First-principles data

Q: What does vdW-DF3-opt2 give for Li(NH₃)I [No. 36]?
A: The formation enthalpy is -0.70 eV/atom.

Q: What does r2SCAN+rVV10 give for KH₄ClF₄ [No. 5]?
A: The energy above the convex hull of competing phases is 14 meV per atom.

Q: What does derived from G₀W₀@r2SCAN (with r2SCAN's spin-orbit coupling added) give for BiSCl [No. 156]?
A: The calculated distance of the quasiparticle gap (G₀W₀ with SOC) from 2.3 eV is 0.44 eV.

Task: estimate the G₀W₀@r2SCAN result for chalcopyrite MgSiAs₂.
Answer: minimum direct band gap Eg (G0W0 on r2SCAN) 2.09 eV and lowest direct bandgap relative to the fundamental bandgap (one-shot GW from r2SCAN) 0.00 eV
Measurements on MgSiAs2 (I-42d) find a band gap of 1.83 eV.

Q: What does r2SCAN give for ZnIn2S4 [P3m1]?
A: The ρ_calc is 4.33 g cm⁻³.
Experimentally, ZnIn2S4 (layered hexagonal) has a density of 4.38 g/cm³.

Q: What does r2SCAN give for Li₃B₂ [No. 194]?
A: The minimum over directions of the r2SCAN phonon-limited resistivity ρ at 300 K is 9.01 μΩ cm, the ρ_max/ρ_min over crystal directions in r2SCAN is 4.78, the ρph(77 K) from Ziman's formula with r2SCAN is 0.90 μΩ cm, the temperature coefficient of resistivity (TCR) due to electron-phonon scattering at 300 K is 0.51 % per K, the Drude relaxation time at 300 K (r2SCAN) is 16.4 fs and the ħω_p (r²SCAN) is 4.95 eV.

Q: What does r2SCAN+D4 give for Cd2P2Se6 [R-3]?
A: The ρ_calc is 5.04 g cm⁻³ and the energy above the convex hull of competing phases is -84 meV per atom.
Experiment gives it a density of 5.12 g/cm³ (rhombohedral, experimental).

Q: What does r2SCAN give for MgAl₂Ge₃ [No. 141]?
A: The ρ_calc is 4.61 g cm⁻³, the energy above the convex hull of competing phases is 298 meV per atom, the cohesive energy is 3.23 eV/atom and the density of states at the Fermi energy is 0.37 per eV per atom.